Ge3 O8 Sn3 Zn2 [P4mm]
functional: LDA
volume per atom: 15.0 Å³/atom

LuTaO₄ (lutetium orthotantalate) [P2/c], +3% biaxial strain in the (001) plane
functional: GGA-PBE
length of lattice vector a: 5.156 Å
b-axis length: 5.928 Å
cell length c: 5.124 Å
theoretical density: 8.913 g/cm3
average nearest-neighbor distance: 1.992 Å
d_min(Lu–first shell): 2.203 Å
experiment: LuTaO4 (M'-type fergusonite, P2/a, P2/c): a = 5.237, b = 5.424, c = 5.058 Å (ceramic, P2/a setting, powder XRD, on the paper's own axes); unstrained LuTaO4 (phase not stated): density = 9.75 g/cm³

paraelectric lithium metatantalate, -2.25% uniaxial strain along [1-100]
functional: SevenNet-l3i5 (machine-learned potential)
minimum optical phonon frequency ω_min at the Γ point (imaginary modes negative): -160.1 cm-1

S2 Se1 Sn4 Te1 [Pm], on the lattice of Ge4S2TeSe
functional: HSEsol
theoretical energy band gap: 0.00 eV

Pb2HfTiO6 [P4/mmm]
functional: GGA-PBE
conduction-band effective mass: 0.28 m_0

Si2 Ta1 V1 [Pmmm], at 20 GPa
functional: GGA-PBE
volume per atom: 13.1 Å³/atom

FeI₂ (iron diiodide), nanosheet, +1% uniaxial strain along a shortest lattice vector
functional: GGA-PBEsol
average nearest-neighbor distance: 2.763 Å
distance between the outermost atomic planes: 3.198 Å
d_min(Fe–first shell): 2.763 Å
distance from Fe to its farthest first-shell neighbor: 2.774 Å
in-plane strain perpendicular to the loading direction: -0.229 %

F10 Fe3 K1 [Pma2]
functional: PBE+U
volume per atom: 13.2 Å³/atom

MgO (magnesium monoxide) [P4₂/mnm], on the lattice of ZnO
functional: PET-MAD-S 1.6 (machine-learned potential)
minimum optical phonon frequency ω_min at the Γ point (imaginary modes negative): 108.1 cm-1

Br2 I1 Rb1 Sr1 [P4/mmm]
functional: GGA-PBE
conduction-band effective mass: 0.38 m_0

D019 Ti3Sn [P63/mmc], at 9 GPa
functional: PET-OMAD-S (machine-learned potential)
volume per atom: 16.2 Å³/atom

Cr2 Cs6 O5 [Cm], +0.5% uniaxial strain along [100]
functional: GGA-PBE
volume per atom: 27.2 Å³/atom

Ge2 N2 O1 [Cc], +0.5% uniaxial strain along [010]
functional: GGA-PBEsol
distance from Ge to its farthest first-shell neighbor: 1.860 Å

Al2 Hf1 Ni2 Zr1 [Amm2]
functional: GGA-PBEsol
heat of formation: -0.66 eV/atom

rocksalt muriate of potash, -1.2% biaxial strain in the (001) plane
functional: PBE0@PBE
theoretical energy band gap: 7.16 eV
experiment: unstrained KCl (NaCl structure, Fm-3m): band gap = 8.5 eV (approximate value)

GaSe (gallium monoselenide), nanosheet
functional: GGA-PBEsol
length of lattice vector a: 3.752 Å
average nearest-neighbor distance: 2.455 Å
distance between the outermost atomic planes: 4.811 Å
d_min(Se–first shell): 2.469 Å
distance from Se to its farthest first-shell neighbor: 2.469 Å